Simulation summary

formula	space group	system	method	calculated bandgap [eV]	measured
BaSrZr2O6	Imm2	-	LAK	4.17	-
NiPd3Ir	No. 8	-	GGA-PBEsol	0.00	-
C7H3F2N	No. 11	under 6 GPa	PBEsol0	4.76	-
Zr3Se5Te	No. 146	-	SCAN	0.44	-
delafossite InCuO2	-	sheared by +3.38% between the [0001] and [11-20] axes	r2SCAN+rVV10	0.69	-
PbCdAu2S4	No. 31	-	HSE	0.58	-
Cu2GeS3	No. 44	+1.5% (001) biaxial strain, out-of-plane dimension fixed	GGA-PBEsol	0.00	unstrained Cu2GeS3 (Cc): band gap = 1.59 eV (exciton photoluminescence)
GaAuTi	No. 187	-	OFR2	0.00	-
NiTaGe	No. 189	-	OFR2	0.00	-
AlTi2C MAX phase	-	-	r2SCAN+rVV10	0.00	band gap = 0 eV (MAX phase, a metal, no gap)
VInO4	No. 63	(001) in-plane biaxial strain of +3%	GGA-PBEsol	2.98	-
Hg2ZrSb	No. 119	(001) in-plane biaxial strain of -0.8%	r2SCAN+SOC	0.00	-
Ga3Ag2Y2	No. 12	-	HSE	0.00	-
NbIr3Ga2	P4/mmm	at 5 GPa	HSE	0.00	-
BaLi2SiSe4	No. 121	-	GGA-PBEsol	1.79	band gap = 2.47 eV (tetragonal)
ordered Cd0.5Zn0.5Te	No. 33	uniaxial [001] strain of -3.6%	M05-2X	4.39	-
C4H5N3Se	No. 2	under 3 GPa	HISS	4.62	-
GaAlSe2Te	No. 160	under 8 GPa	r2SCAN+D4	0.00	-
ordered SnS1.2Te0.8	No. 156	(0001) in-plane biaxial strain of -0.8%	HSE06+D3(BJ)	0.00	-
CuInSeS	Cc	-	evGW0@r2SCAN	0.38	CuInSeS (alloy, I-42d): band gap = 1.2 eV
IrTiGe	No. 189	-	HSE	0.00	IrTiGe (Pnma): band gap = 0 eV (a metal, no gap)
Magnéli phase Ti9O17	-	(010) in-plane biaxial strain of -1%	HISS	0.00	-
CoBa2F6	No. 139	-	r²SCAN	0.00	-
PtZnF6	No. 148	-	r²SCAN	2.64	-